According to DFT-PBEsol, Sc3In2N5 [Immm, no. 71] has a volume of 12 Å³/atom.

According to r2SCAN+D3(BJ)+SOC, La2TiNbGe2 [P-4m2, no. 115] (-1% (001) biaxial strain) has a volume of 23 Å³/atom.

At the WC level, 4H-ZnS (+0.8% strain applied along the [0001] axis) shows a volume of 19 Å³/atom. Experimentally, unstrained ZnS (4-layer polytype, P63mc) has a volume of 19.81 Å³/atom (diffraction).

According to DFT-HSE06, Sr2CaSbBr2Cl [P4/mmm, no. 123] has a volume of 36 Å³/atom.

According to HSE12s, Sr3CuAg2As3 [R32, no. 155] (-2% (10-10) biaxial strain) has a volume of 24 Å³/atom.

At the spline MEAM (force field) level, Ti [P6/mmm] shows a volume of 17 Å³/atom. Experimentally, Ti (P63/mmc) has a volume of 17.66 Å³/atom (diffraction).

At the rev-vdW-DF2 level, BaCd3Te4 [P4/mmm, no. 123] shows a volume of 33 Å³/atom.

At the DFT (LDA) level, chalcopyrite ZnSnN2 shows a volume of 13 Å³/atom.